When Mg2SiGeO6 [C2/m, #12] is calculated with rigid-ion Morse (force field), the bulk modulus is 203 GPa.
When Na4Ga4As3P [P1, #1] is calculated with PET-OMAD-S (machine-learned potential), the bulk modulus is 35 GPa.
When MgCo2Pb [P4/mmm] is calculated with LDA, the bulk modulus is 136 GPa.
When Sr2TeCl2 [R-3m, #166] (on the lattice of Sr2TeBr2) is calculated with HSE06+D3, the bulk modulus is 6 GPa.
When Co3Mn [P-6m2, #187] is calculated with SevenNet-0 (machine-learned potential), the bulk modulus is 209 GPa.
We ran PBEsol on SrLuFe2O5 [P4/mmm, #123] and found that its bulk modulus is 136 GPa.
We ran PET-OMat-S (machine-learned potential) on NiRhF6 [P-3, #147] and found that its bulk modulus is 36 GPa.
When La4Pd3Rh [Cm, #8] (Cc order) is calculated with PET-MAD-S 1.6 (machine-learned potential), the bulk modulus is 58 GPa.
We ran r2SCAN on CrW3C2N2 [P3m1, #156] and found that its bulk modulus is 384 GPa.
When WIrCu4 [F-43m, #216] is calculated with LDA, the bulk modulus is 285 GPa.
When Au2NbSe [R-3m, #166] is calculated with PBEsol, the bulk modulus is 124 GPa.
We ran MACE-MPA-0 (machine-learned potential) on Sc4Sb2BiP [P-3m1] and found that its bulk modulus is 69 GPa.
When Ca6SO2Br6 [P-31m] (on the lattice of Ca6SO2Cl6) is calculated with HSE06+D3(BJ), the bulk modulus is 59 GPa.
When double perovskite barium magnesium tungstate [Fm-3m, #225] is calculated with PBEsol, the bulk modulus is 136 GPa. Experimentally, it has a bulk modulus of 137 GPa (powder, high-pressure equation of state).
When Pd2BiSbAs2 [P21] is calculated with PET-OMat-S (machine-learned potential), the bulk modulus is 90 GPa.
When FeB-type HfSi [Pnma] is calculated with PBEsol, the bulk modulus is 160 GPa.